Simulation summary

We ran DFT-PBEsol on the (010) surface of Mo2C [Pbcn] (6.1 Å film) and found that its work function is 3.92 eV. Measurements on Mo2C (phase not stated) find a work function of 4.74 eV. When the (001) surface of FeCo2 [Cmcm] (8.1 Å thick) is calculated with vdW-DF-cx, the work function is 4.82 eV. When the (11-20) surface of Ca2N (calcium subnitride) [R-3m] (3.6 Å thick) is calculated with DFT-r2SCAN, the work function is 2.02 eV. Measurements on Ca2N (R-3m) find a work function of 3.5 eV (photoemission). When a (001) slab of Rh (metallic rhodium) (approximately 12 Å thick, with Pt on the outermost Rh sites) is calculated with DFT-PBE, the work function is 5.55 eV.